Calculated properties

- Ti2GaN MAX phase: r2SCAN+D3(BJ)-ATM electronic DOS in a window of about ±0.2 eV centered on the Fermi energy 0.399 states/eV per atom
- Lu1 Rb2 S4 Sc1 (P2/m): r²SCAN (remark: without LO-TO splitting) maximum zone-center phonon frequency (no LO-TO splitting) 294 cm⁻¹
- bismuth selenoiodide (BiSeI) (C2/m), constrained to the BiSI lattice: HSE06+D3(BJ) (remark: without LO-TO splitting) maximum zone-center phonon frequency (no LO-TO splitting) 201 cm⁻¹ [expt.: BiSeI (Pnma): highest zone-centre phonon 181 cm⁻¹ (film, Raman)]
- AgZnSbO4 (I-4): MACE-MPA-0 (machine-learned potential) volume 17.6 Å³ per atom